First-principles data

We ran HSE on a C1b MnRhSb(110) slab (6.4 Å slab) and found that its computed bandgap energy is 0.00 eV.

When a copper-on-tungsten substitution (Cu_W) (4-fold site) in La₂W₃O₁₂ (space group C2/c, no. 15) (1/6 substitution) is calculated with r²SCAN+rVV10, the substitutional energy is 12.19 eV.

When a VPdS₂(112̄0) slab (space group P6̄m2, no. 187) (6.1 Å slab) is calculated with PBEsol+DMFT, the computed bandgap energy is 0.00 eV.

We ran PET-OMat-S (machine-learned potential) on NbCr₂ (space group I4₁/amd, no. 141) and found that its atomic volume is 14.0 Å^3/atom. Experiment gives NbCr2 (Fd-3m) a volume of 14.13 Å³/atom (diffraction).

We ran PET-OMAD-S (machine-learned potential) on a La₂CuSi(112̄0) slab (space group R3m, no. 160) (4.2 Å slab) and found that its E_surf is 0.99 J/m².

When a neutral H interstitial in K2NaIrCl6 (space group I4/m) (30-atom cell) is calculated with optB88-vdW, the total magnetic moment per cell is 1 Bohr magnetons and the largest single-site spin moment (m_max) is 0.480 Bohr magnetons.

We ran HSEsol on Ta₂Nb₃Au (space group Cmmm, no. 65) and found that its DOS near E_F (about ±0.4 eV) is 0.754 states/eV per atom and its enthalpy of mixing ΔH_mix from the Cmmm end members Nb₅Au and Ta₅Au is 17.42 meV/atom.

We ran GGA-PBEsol on NaAlSe2 (space group I-42d) and found that its m_e* is 0.21 m_0.